TASK run on CdAlAsSe (R3m) finished: computed Eg^dir = 2.522 eV
DD-r2SCANH run on Sc₂ZnSiO₆ (R3, #146) finished: computed Eg^dir = 6.970 eV
DD-RSH-CAM run on MgLa2SiO6 (C2/m), on the lattice of MgLa2TiO6 finished: computed Eg^dir = 6.559 eV
WC run on Cs₂PdSe₂ (Immm, #71) finished: computed Eg^dir = 1.272 eV
HSE06 hybrid DFT run on ordered Mg₀.₄Hg₀.₂Zn₀.₄Se (I4̄m2, #119), P = 2 GPa finished: computed Eg^dir = 2.014 eV
QSGW run on ordered Rb₀.₅Na₀.₅CaAs₀.₅Sb₀.₅ (P4mm, #99) finished: computed Eg^dir = 2.216 eV
r2SCAN+rVV10 run on Al₆Sn₅ (R3̄c, #167) finished: computed Eg^dir = 0.742 eV
PBEsol+D3 run on Ga₂AlBN₄ (P4̄2m, #111), (001)-plane biaxial strain: +0.75% finished: computed Eg^dir = 2.740 eV
HISS+SOC run on ordered PbSe₀.₈Te₀.₂ (R3̄m, #166), +2% (0001) biaxial strain, out-of-plane dimension fixed finished: computed Eg^dir = 0.359 eV, strain energy Es = 8.126 meV atom⁻¹, average in-plane normal stress (+ tensile, − compressive) = 2.105 GPa
HSE06 hybrid DFT run on Ba₂SrWO₆ (R3̄, #148) finished: computed Eg^dir = 4.467 eV
HISS run on RuPtO4 (Cmmm) (remark: doubtful: the run may have ended in a false, metastable or unconverged electronic or spin state) finished: computed Eg^dir = 0.850 eV
r2SCAN meta-GGA run on Ga2Si2O7 (C2/m) finished: computed Eg^dir = 4.558 eV
DFT-LDA run on Ba2WO5 (Pnma), +3.6% uniaxial strain along [100] finished: computed Eg^dir = 2.864 eV; vs observed: unstrained Ba2WO5 (Pnma): band gap = 3.9 eV (powder, UV-vis diffuse reflectance)
evGW0@r2SCAN run on CsHO (Cmc21) finished: computed Eg^dir = 6.505 eV
HISS run on KLaSe₂ (R3̄m, #166), constrained to the KSmSe₂ lattice finished: computed Eg^dir = 3.568 eV
HSE06 hybrid DFT run on KSr₂O₆I (R3̄, #148) finished: computed Eg^dir = 5.057 eV